DFT results

- Ga2AlB2N5 (space group Imm2): DFT (r2SCAN) onset of strong absorption (10 per μm) 4.964 eV, reflectance at 589 nm 15.02 %, refractive index at 589 nm 2.266, extinction coefficient at 589 nm 0.000, refractive index at 193 nm 2.799, extinction coefficient at 193 nm 0.495
- Hf2PtS6 (space group R-3), at 2 GPa: OFR2 onset of strong absorption (10 per μm) 1.619 eV, reflectance at 589 nm 36.66 %, refractive index at 193 nm 2.119, extinction coefficient at 193 nm 1.585
- Au2HfSSe2 (space group C2/m): DFT (PBEsol) onset of strong absorption (10 per μm) 1.381 eV, reflectance at 589 nm 40.51 %, refractive index at 589 nm 3.746, extinction coefficient at 589 nm 1.632, refractive index at 193 nm 2.000, extinction coefficient at 193 nm 1.746
- Pb2HfSnO6 (space group P4/mmm): DFT (r2SCAN) onset of strong absorption (10 per μm) 3.953 eV, reflectance at 589 nm 18.34 %, refractive index at 589 nm 2.498, extinction coefficient at 589 nm 0.000, refractive index at 193 nm 2.333, extinction coefficient at 193 nm 1.605
- ZnGa2S2TeSe (space group P1), -0.8% uniaxial strain along [001]: DFT (PBEsol) onset of strong absorption (10 per μm) 2.325 eV, reflectance at 589 nm 30.97 %, refractive index at 589 nm 3.496, extinction coefficient at 589 nm 0.207, refractive index at 193 nm 1.825, extinction coefficient at 193 nm 2.262
- CuNbO3 (space group P21/c), +1.6% biaxial strain in the (100) plane: PBE0 onset of strong absorption (10 per μm) 2.951 eV, reflectance at 589 nm 21.94 %, refractive index at 589 nm 2.763, extinction coefficient at 589 nm 0.000, refractive index at 193 nm 2.541, extinction coefficient at 193 nm 0.543
- α-gallium(III) oxide (space group R-3c), [11-20]–[1-100] shear strain: +6.75%: mTASK onset of strong absorption (10 per μm) 5.737 eV, reflectance at 589 nm 8.632 %, refractive index at 589 nm 1.832, extinction coefficient at 589 nm 0.000, refractive index at 193 nm 2.052, extinction coefficient at 193 nm 0.218; vs measured: Ga2O3 (R-3c): refractive index 2.01 (film, 269 nm, at 633 nm, spectroscopic ellipsometry)
- ordered Sc0.25Ga0.5In0.25N (space group Pmm2): DFT (r2SCAN) onset of strong absorption (10 per μm) 3.201 eV, reflectance at 589 nm 21.38 %, refractive index at 589 nm 2.716, extinction coefficient at 589 nm 0.102, refractive index at 193 nm 2.140, extinction coefficient at 193 nm 1.774
- Sr2SeI2 (space group P-3m1), fixed Sr2TeI2 cell: r2SCAN+D3(BJ) onset of strong absorption (10 per μm) 4.104 eV, reflectance at 589 nm 11.87 %, refractive index at 589 nm 2.051, extinction coefficient at 589 nm 0.000, refractive index at 193 nm 2.269, extinction coefficient at 193 nm 1.416
- InSiTe3 (space group P-31m): r2SCAN+D3(BJ) onset of strong absorption (10 per μm) 1.590 eV, reflectance at 589 nm 37.38 %, refractive index at 589 nm 3.927, extinction coefficient at 589 nm 0.899, refractive index at 193 nm 1.359, extinction coefficient at 193 nm 2.608
- 4H-germanium: DFT (r2SCAN) onset of strong absorption (10 per μm) 1.808 eV, reflectance at 589 nm 45.94 %, refractive index at 589 nm 4.926, extinction coefficient at 589 nm 1.153, refractive index at 193 nm 1.029, extinction coefficient at 193 nm 2.740; vs measured: Ge (Fd-3m): refractive index 4 (rounded)
- H2Ca2O3 (space group P-3m1), +1.6% [11-20] uniaxial strain: hybrid DFT (HSE06) onset of strong absorption (10 per μm) 6.667 eV, reflectance at 589 nm 6.233 %, refractive index at 589 nm 1.665, extinction coefficient at 589 nm 0.000, refractive index at 193 nm 2.019, extinction coefficient at 193 nm 0.099